{"formula": "CuInAl", "sg": "Amm2", "case": "+0.5% [100] uniaxial strain", "xc": "DFT-PBEsol", "density of states within about 0.4 eV of the Fermi energy [states/eV per atom]": 0.342}
{"formula": "MgGe2HfO5", "sg": "P3m1", "case": "under 0.5 GPa", "xc": "rVV10", "lattice parameter a [Å]": 3.249, "unit-cell edge length c [Å]": 14.83, "crystal density [g cm⁻³]": 5.242, "average distance from each atom to its closest neighbor [Å]": 2.047, "avg. NN distance at the Hf site (6 neighbors) [Å]": 2.117}
{"formula": "MoReS3Se", "sg": "P3m1", "xc": "DFT-PBEsol", "density of states within about 0.2 eV of the Fermi energy [states/eV per atom]": 0.601, "maximum local spin moment [μB]": 0.000}
{"formula": "LaYAl2O6", "sg": "Fm-3m", "xc": "MACE-MPA-0 (machine-learned potential)", "E_form [eV/atom]": -3.40}
{"formula": "MgZnS2", "sg": "Cm", "xc": "HSE06@PBE", "calculated energy gap [eV]": 3.95}
{"formula": "Nb2TiVSe8", "sg": "C2/m", "case": "biaxial ε_∥ = +1.5%, (001) plane", "xc": "HSEsol", "calculated energy gap [eV]": 0.00}
{"formula": "AgInTe2 (silver indium ditelluride)", "sg": "R-3m", "xc": "PBE+D3", "density of states within about 0.2 eV of the Fermi energy [states/eV per atom]": 0.528, "mean Fermi speed [10⁵ m/s]": 6.402}
{"formula": "Ge3Hf3N8", "sg": "P-6", "xc": "DFT-PBE", "crystal density [g cm⁻³]": 6.870, "average distance from each atom to its closest neighbor [Å]": 1.919, "lattice parameter a [Å]": 8.581, "unit-cell edge length c [Å]": 3.280, "avg. NN distance at the Hf site (4 neighbors) [Å]": 2.034}
{"formula": "C15 HfCo2", "sg": "Fd-3m", "case": "+1% uniaxial strain along [001]", "xc": "DFT-PBE", "mean atomic volume [Å³/atom]": 13.7, "experiment": "unstrained HfCo2 (Fd-3m): volume 13.68 Å³/atom (diffraction)"}
{"formula": "ScCu2GaO4", "sg": "P-3m1", "case": "under 3 GPa", "xc": "DFT-PBEsol", "lowest optical-branch frequency at the BZ center (negative for an imaginary mode) [cm-1]": 40.37, "mean clamped-ion dielectric constant": 6.107, "long-wavelength index of refraction (isotropic average)": 2.471}
{"formula": "A15 V3Ge", "sg": "Pm-3n", "case": "-4.5% (001) biaxial strain, out-of-plane dimension fixed", "xc": "r²SCAN+rVV10", "density of states within about 0.2 eV of the Fermi energy [states/eV per atom]": 1.093}
{"formula": "Mn2S3", "sg": "R-3c", "xc": "DFT-PBEsol", "remark": "not the ground state", "net spin moment [μB/atom]": 0.80}
{"formula": "Li6BiAs", "sg": "P4/mmm", "xc": "DFT (LDA)", "lowest optical-branch frequency at the BZ center (negative for an imaginary mode) [cm-1]": 61.88}
{"formula": "ReAg2Cl6", "sg": "R-3", "case": "-2.4% (0001) biaxial strain, out-of-plane dimension fixed", "xc": "rev-vdW-DF2", "maximum local spin moment [μB]": 2.242, "energy difference ΔE with respect to the unstrained lattice [meV atom⁻¹]": 6.832, "mean in-plane stress σ_∥ (positive = tensile) [GPa]": -1.832}
{"formula": "Cr2HfCN2", "sg": "I4/mmm", "case": "lattice fixed to that of Ti2HfCN2", "xc": "DFT-PBE", "average distance from each atom to its closest neighbor [Å]": 2.095, "avg. NN distance at the Cr site (6 neighbors) [Å]": 2.186}
{"formula": "InGaBi2", "sg": "P-4m2", "xc": "PBE+D3(BJ)", "remark": "doubtful", "density of states within about 0.2 eV of the Fermi energy [states/eV per atom]": 0.101}
{"formula": "Cs3RbCl4", "sg": "Cmmm", "case": "-1% [010] uniaxial strain", "xc": "PET-OMat-S (machine-learned potential)", "mean atomic volume [Å³/atom]": 35.8}
{"formula": "Be2Ir4GaAl", "sg": "R-3m", "case": "biaxial ε_∥ = +1.6%, (0001) plane", "xc": "DFT-PBEsol", "density of states within about 0.2 eV of the Fermi energy [states/eV per atom]": 0.272, "energy difference ΔE with respect to the unstrained lattice [meV atom⁻¹]": 8.199, "mean in-plane stress σ_∥ (positive = tensile) [GPa]": 6.767}
{"formula": "RuPC", "sg": "Pmm2", "xc": "DFT-PBE", "calculated energy gap [eV]": 0.00}
{"formula": "GeC4Si3", "sg": "P3m1", "case": "under 5 GPa", "xc": "HSE06@PBE", "calculated energy gap [eV]": 2.03}
{"formula": "In3Ga2Al3P8", "sg": "Cm", "case": "biaxial ε_∥ = -0.75%, (001) plane", "xc": "SCAN", "calculated direct gap E_g,dir [eV]": 1.728}
{"formula": "A15 triniobium germanide", "case": "biaxial ε_∥ = -2%, (110) plane", "xc": "DFT-r2SCAN", "density of states within about 0.2 eV of the Fermi energy [states/eV per atom]": 1.189, "energy difference ΔE with respect to the unstrained lattice [meV atom⁻¹]": 11.74, "mean in-plane stress σ_∥ (positive = tensile) [GPa]": -6.201}
{"formula": "In2CdS4", "sg": "Fd-3m", "xc": "LAK", "hole conductivity effective mass (directional harmonic mean) [m0]": 0.969, "experiment": "hole mass 0.3 m_e"}
{"formula": "Ti4In2BO", "sg": "P-3m1", "xc": "AM05", "total density of states (TDOS) at E_F [states/eV per atom]": 0.556}
{"formula": "zinc-blende beryllium selenide", "case": "-3.6% [111] uniaxial strain", "xc": "PBE+D3(BJ)", "remark": "without LO-TO splitting", "ω_max(Γ) [cm-1]": 552, "experiment": "BeSe (F-43m): highest zone-centre phonon 501 cm⁻¹ (film, Raman scattering)"}
{"formula": "ErNbO4 (erbium orthoniobate)", "sg": "Cmmm", "xc": "MACE-MPA-0 (machine-learned potential)", "polycrystalline shear modulus in the Voigt-Reuss-Hill approximation [GPa]": 77.09, "Young's modulus E in the Hill approximation [GPa]": 200.0, "ν (Hill average)": 0.297, "longitudinal wave speed c_L in a polycrystal [km/s]": 6.333, "transverse wave speed c_T in a polycrystalline solid [km/s]": 3.402, "θ_D from the mean sound velocity [K]": 475.3}
{"formula": "SnGeC6", "sg": "P-42m", "xc": "PET-OMat-S (machine-learned potential)", "remark": "without LO-TO splitting", "ω_max(Γ) [cm-1]": 951}
{"formula": "ZnGeAs2 (zinc germanium diarsenide)", "sg": "R3m", "xc": "PET-MAD-S 1.6 (machine-learned potential)", "ΔE relative to I-42d [meV atom⁻¹]": 52.22}
{"formula": "Cd2SSe", "sg": "P3m1", "case": "+1.5% biaxial strain in the (11-20) plane", "xc": "DFT-PBEsol", "energy difference ΔE with respect to the unstrained lattice [meV atom⁻¹]": 2.503, "mean in-plane stress σ_∥ (positive = tensile) [GPa]": 1.157}
{"formula": "KAlF4 (potassium aluminium tetrafluoride)", "sg": "I-4m2", "xc": "r²SCAN+D4", "calculated direct gap E_g,dir [eV]": 7.240}
{"formula": "Ag (metallic silver)", "sg": "Im-3m", "xc": "PET-OMAD-S (machine-learned potential)", "mean atomic volume [Å³/atom]": 16.7, "experiment": "Ag (Fm-3m): volume 17.06 Å³/atom (diffraction)"}
{"formula": "rock-salt silver monochloride", "xc": "DFT-PBEsol", "calculated direct gap E_g,dir [eV]": 3.067, "experiment": "smallest direct gap 5.15 eV (single crystal, direct transition at zone centre)"}